First-principles data

| formula | space group | case | measured | theory | remark | computed band gap [eV] |
|---|---|---|---|---|---|---|
| monoclinic strontium yttrium ruthenium oxide (Sr$_2$YRuO$_6$) | C2/m | - | - | HSE06 | - | 2.1 |
| monoclinic Cd$_2$Sn$_2$AsSb$_3$ | C2 | biaxial ε$_∥$ = -0.75%, (100) plane | - | SG4 | - | 0.0 |
| rhombohedral SbAl$_6$P$_7$ | R3m | - | - | r2SCAN | - | 0.0 |
| rhombohedral indium gallium aluminum nitride (InGa$_3$Al$_4$N$_8$) | R3m | - | - | PBEsol | - | 1.2 |
| HgTe | P63/mmc | - | HgTe (F-43m): band gap 0.0 eV (300 K) | HSE06 | doubtful: it relaxed to a cell whose proportions differ from the given one's by over 8% | 0.0 |
| monoclinic YAgSSe | P2$_1$ | - | - | LAK | - | 1.6 |
| orthorhombic Mg-Ti-Zn-Ga compound MgTiZnGa | Pmmm | - | - | LDA | - | 0.0 |
| tetragonal calcium copper silicide (CaCu$_6$Si$_2$) | P4/mmm | - | - | WC | - | 0.0 |
| monoclinic C$_6$H$_6$IP | P2$_1$/m | -1.6% uniaxial deformation along [010] | - | HSE06+D3 | - | 3.6 |
| orthorhombic CsPbBr$_3$ | Pnma | uniaxial ε_[001] = +2%, ε$_⊥$ = 0 | - | PBEsol | - | 2.8 |
| K2NiF4-type Sr$_2$MoO$_4$ | - | -1% uniaxial deformation along [001] | unstrained Sr2MoO4 (I4/mmm): band gap 0 eV (a metal, no gap) | r2SCAN | - | 0.0 |
| monoclinic zirconium niobium germanide (Zr$_2$Nb$_2$Ge$_3$) | C2/m | - | - | r2SCAN+rVV10 | - | 0.0 |
| monoclinic niobium ruthenium oxide (NbRu$_3$O$_8$) | C2/m | - | - | MN15-L | - | 0.0 |
| hexagonal Ta-Ni-Ga compound TaNiGa | P$\bar{6}$2m | biaxial ε$_∥$ = +2%, (0001) plane | - | TM | - | 0.0 |
| AgCu5P | P4/mmm | - | - | LAK | - | 0.0 |
| tetragonal In-Pt-Pd compound InPt$_5$Pd$_2$ | I4/mmm | - | - | PBEsol+DMFT | - | 0.0 |